When a neutral P vacancy (site 2 of 2) in KP2BiS6 in P21 (40-atom cell) is calculated with HISS, the theoretical maximum gap around the Fermi energy is 2.107 eV, the theoretical energy gap between occupied and unoccupied states is 2.107 eV, the M_tot per cell is 1 μB and the maximum local spin moment is 0.527 μB. In the lab, undoped KP2BiS6 (P21) shows a band gap of 2.3 eV (powder, 295 K, UV-vis diffuse reflectance).
When the (10-10) surface of BaSn2Te3 in P-3m1 (15.9 Å film) is calculated with PBEsol, the surface energy is 0.40 J/m^2.
We ran MEAM (force field) on the AgCu9 (110) surface in P4/mmm (film 5.5 angstroms in thickness) and found that its surface energy is 1.24 J/m^2.
We ran r2SCAN on Ru substituting for Ir (11-fold site) in Mg2Ta2Ir3 in R-3m (1 in 12) and found that its density of states N(E) averaged over approximately E_F ± 0.4 eV is 0.353 states/eV per atom.
We ran vdW-DF2 on thallium-site indium (InTl) (site 2 of 2) in AuTlSb in Pna21 (substitution level 1/8) and found that its ΔE_sub is -0.09 eV.
When InGa3AsPSb2 in I212121 is calculated with r2SCAN (remark: doubtful: the gap is so narrow that the bands may be inverted), the average electron effective mass is 0.03 m0.
When HfTe in P-6m2 is calculated with r2SCAN, the a is 3.751 Å, the c lattice constant is 3.848 Å, the density is 10.84 g/cm3, the avg. NN distance r_NN is 2.897 Å and the separation of the closest pair of atoms is 2.897 Å.
When bismuth-site lead (PbBi) in PtPdAuBi in F-43m (substitution level 1/8) is calculated with r2SCAN, the ΔE_sub is -0.16 eV.
When scandium-site tin (SnSc) (site 4 of 4) in YSc4AlN6 in Pm (substitution level 1/16) is calculated with r2SCAN, the a is 4.555 Å, the cell length b is 4.555 Å, the c lattice constant is 7.073 Å, the mean distance between the dopant and its 6 nearest neighbours is 2.253 Å and the per-atom volume change ΔV/V_0 is 0.075 %.
When sulfur-site carbon (CS) in 2H-niobium disulfide (substitution level 1/16) is calculated with rVV10, the ΔE_sub is 2.81 eV.
When a neutral aluminum antisite on the copper site (AlCu) (next to 3 Ag and 9 Cu) in Ag3Cu2Al3 in P3m1 (32-atom supercell, elemental reference states) is calculated with PET-OMat-S (machine-learned potential), the formation energy E_f is -0.81 eV.
When a neutral vacant oxygen site (VO) (1-fold site) in a sheet of CoTeMoO6 (36 atoms per supercell) is calculated with r2SCAN+rVV10 (remark: not the ground state), the M_tot per cell is 12 μB and the maximum local spin moment is 2.633 μB.
When the (001) surface of rock-salt YSb in Fm-3m (12.2 Å film) is calculated with PBEsol, the workfunction is 4.18 eV.
We ran PBEsol on the (10-11) face of potassium trifluorostannate(II) in R-3 (film 16.0 angstroms in thickness) and found that its CBM depth below vacuum is 1.41 eV.
We ran r2SCAN on a (010) film of RuSnSe (about 9 Å thick (on the ordered crystal's own axes), with Te for the outermost Se) and found that its density of states N(E) averaged over approximately E_F ± 0.2 eV is 0.601 states/eV per atom.
We ran r2SCAN on antimony-site silicon (SiSb) in Cs2TlSb in Imm2 (substitution level 1/9) and found that its theoretical energy gap between occupied and unoccupied states is 0.000 eV.